First-principles data

Task: estimate the PBE0 result for orpiment (As2S3) (No. 14).
Answer: computed VBM–CBM gap 3.83 eV
Experiment gives As2S3 (P21/c) a band gap of 2.5 eV (monoclinic).

Q: What does HSEsol give for Tl3AsSe3 (R3m)?
A: The computed VBM–CBM gap is 0.90 eV.
Measurements on Tl3AsSe3 (R3m) find a band gap of 1.3 eV.

Q: What does an optimally tuned hybrid with spin-orbit coupling give for chalcopyrite AgGaSe2 (using the r²SCAN-relaxed structure)?
A: The computed VBM–CBM gap is 1.67 eV.
Measurements on it find a band gap of 1.8 eV (powder, optical band gap).

Q: What does DFT-HSE06 give for BaV2O6·H2O (No. 19) (using the r²SCAN-relaxed structure)?
A: The computed VBM–CBM gap is 4.73 eV.

Task: estimate the QSGW with the vertex result for B1 BaO (using the r²SCAN-relaxed structure).
Answer: computed VBM–CBM gap 4.71 eV
Measurements on BaO (Fm-3m) find a band gap of 3.8 eV (cubic, 300 K).

Q: What does B3LYP give for NaH3Se2O6 (P21/c)?
A: The computed VBM–CBM gap is 6.20 eV.
In experiments on it, the optical gap is 4.9 eV (single crystal, 298 K, approximate value, optical absorption edge).

Q: What does r²SCAN+rVV10 give for Nd3Ga3Ge2O10S3 (No. 190) (remark: 4f levels left out)?
A: The computed VBM–CBM gap is 3.75 eV.

Q: What does vdW-DF2 give for Rb2ZrF6 (No. 164)?
A: The computed VBM–CBM gap is 6.61 eV.

Q: What does rVV10 give for beta-PbO2?
A: The computed VBM–CBM gap is 0.00 eV.
As measured, PbO2 (P42/mnm) has an optical gap of 1.7 eV (β).

Q: What does DFT-PBEsol give for half-Heusler HfCoSb (F-43m)?
A: The computed VBM–CBM gap is 1.14 eV.

Q: What does CAM-B3LYP give for Na2SrGeS4 (No. 161) (using the r²SCAN-relaxed structure)?
A: The computed VBM–CBM gap is 6.64 eV.
When Na2SrGeS4 (R3c) is measured, the band gap is 3.8 eV (powder, optical absorption edge).

Q: What does HSE06 with spin-orbit coupling give for RbAg2SbS4 (No. 154) (cell and ions relaxed in r2SCAN+rVV10)?
A: The computed VBM–CBM gap is 1.72 eV.

Task: estimate the RPBE result for chalcopyrite MnGeAs2.
Answer: computed VBM–CBM gap 0.69 eV

Q: What does vdW-DF-cx give for CuP2 (No. 14)?
A: The computed VBM–CBM gap is 0.76 eV.
When it is measured, the band gap is 1.55 eV (optical absorption edge at room temperature).

Q: What does PBEsol-1/2 give for Sr2ZnSn2OS6 (No. 113) (using the r²SCAN-relaxed structure)?
A: The computed VBM–CBM gap is 2.87 eV.
In the lab, it shows a band gap of 3.52 eV.

Task: estimate the LAK result for Cu3SbSe4 (No. 121).
Answer: computed VBM–CBM gap 0.00 eV
Experimentally, it has a band gap of 0.31 eV (300 K, reported gaps scatter widely, probably defects, absorption).